Simulation summary

[r2SCAN] tetragonal Hf4RuAg3 (P4/mmm): D(E) averaged from about 0.2 eV below to about 0.2 eV above E_F = 0.843 states/eV per atom
[r2SCAN+D3(BJ)] monoclinic C7H3F2As (P21/m): electron effective mass = 2.81 mₑ
[MS2] tetragonal TiFe3Al2 (P4/mmm): D(E) averaged from about 0.2 eV below to about 0.2 eV above E_F = 0.415 states/eV per atom, spin polarization around the Fermi energy = -53.97 %, maximum site-projected spin moment = 1.292 μB
[MS1] tetragonal Mn3Co4 (I4mm) (remark: doubtful: it includes the strain energy of another functional's geometry): energy relative to the I4/mmm phase = 93.13 meV atom⁻¹
[PET-OMat-S (machine-learned potential)] tetragonal V8Ir (I4/mmm): compression modulus = 197 GPa
[r2SCAN] Ta2MoGe2Si4 (C2), at 3 GPa: maximum distance from Mo to its first-shell neighbors = 2.841 Å, volumetric change = -1.535 %
[TASK] monoclinic Cu2CdSnSe4 (copper cadmium tin selenide) (C2): optical reflectivity at a wavelength of 589 nm = 25.25 %, real refractive index (589 nm) = 1.836, extinction coefficient at 589 nm = 1.335, real refractive index (193 nm) = 1.732, extinction coefficient at 193 nm = 1.814
[r2SCAN] tetragonal TaPt6Sb (P4/mmm): atomic volume = 16.3 Å3/atom
[HSE06] rhombohedral Pt (platinum) (R-3m), under biaxial strain of +2% in the (0001) plane, other dimensions fixed: theoretical band gap E_g = 0.00 eV; vs measured: unstrained Pt (phase not stated): band gap 0 eV (a metal, no gap)
[HSE06] hexagonal Ti3GeN2 (P63/mmc) (remark: doubtful: it includes the strain energy of another functional's geometry): enthalpy of formation = -1.48 eV per atom
[PBEsol] rhombohedral Fe2Se3 (iron(III) selenide) (R-3): ρ_calc = 7.212 g/cc, mean distance to the closest neighbouring atom = 2.358 Å, unit-cell edge length a = 6.065 Å, cell parameter along the c axis = 15.12 Å, average distance from the Se site to its 4 nearest neighbors = 2.390 Å
[PBEsol] rhombohedral HfTi2Cr2N5 (R3m), biaxially strained by +1.6% in the (0001) plane: atomic volume = 9.6 Å3/atom
[vdW-DF-C09] rhombohedral HfSe2 (hafnium diselenide) (R-3m): theoretical lowest direct bandgap = 1.402 eV; vs measured: HfSe2 (1T, P-3m1): smallest direct gap 2.02 eV (reflectivity)
[revTPSS] cubic SrVO3: D(E) averaged from about 0.2 eV below to about 0.2 eV above E_F = 0.331 states/eV per atom
[r2SCAN] Hf5Ga4 (P63/mcm), on the lattice of Hf5Al4: compression modulus = 114 GPa
[PBEsol] tetragonal Cd2GeSiN4 (I-42m), under biaxial strain of +3% in the (001) plane, other dimensions fixed (remark: doubtful: the gap is so narrow that the bands may be inverted): harmonic mean of the directional hole effective masses = 1.483 mₑ
[PBEsol] cubic TiMnIrGe (F-43m) (remark: doubtful: the gap is so narrow that the bands may be crossed or inverted): theoretical band gap E_g = 0.10 eV
[MACE-MPA-0 (machine-learned potential)] tetragonal BiZnSbO (P4/nmm): compression modulus = 75 GPa
[PBEsol] monoclinic CoPSe (cobalt phosphoselenide) (P21/c): softest optical mode frequency at q = 0 (negative if unstable) = 129.4 cm-1
[PBEsol] rhombohedral MgCdZn2O4 (R3m): θ_D from elastic constants = 350.7 K
[r2SCAN] CsKPdSe2 (Imm2): enthalpy of formation = -1.04 eV per atom
[r2SCAN] tetragonal Cu2In5GaP4S4 (I-42m): atomic volume = 22.7 Å3/atom
[r2SCAN+rVV10] monoclinic HfVSeTe3 (Pm), in the HfNbSeTe3 lattice: magnetic moment per atom = 0.24 Bohr magnetons per atom
[PBEsol] tetragonal NbIr2Al3 (P4/mmm): compression modulus = 204 GPa
[PBEsol+DMFT] ScHf2Fe9 (R-3m), -4.5% uniaxial strain along [0001]: theoretical band gap E_g = 0.00 eV
[r2SCAN] trigonal Ba3La6CoCu2 (P-31m), P-31m ordering, 33% unlike pairs: atomic volume = 38.8 Å3/atom
[r2SCAN+D3(BJ)] orthorhombic C2H2N2O (Pnma), under an applied pressure of 3 GPa: atomic volume = 9.3 Å3/atom
[EAM (force field)] tetragonal TaPd7 (I4/mmm): atomic volume = 15.2 Å3/atom
[MACE-MPA-0 (machine-learned potential)] trigonal Al6N2P3As (P3m1): enthalpy of formation = -0.63 eV per atom
[r2SCAN] trigonal Co2AgCuAl6 (P3m1), under an applied pressure of 6 GPa: unit-cell edge length a = 4.019 Å, cell parameter along the c axis = 10.01 Å, ρ_calc = 5.351 g/cc, mean distance to the closest neighbouring atom = 2.369 Å, shortest Co–neighbor distance in the first coordination shell = 2.306 Å, maximum distance from Co to its first-shell neighbors = 2.750 Å
[LDA] monoclinic Pb2HgO2Cl2 (C2/m): atomic volume = 20.6 Å3/atom
[PBEsol] NbMo2CrN4 (P3m1), P3m1 order with 4% unlike pairs: atomic volume = 9.5 Å3/atom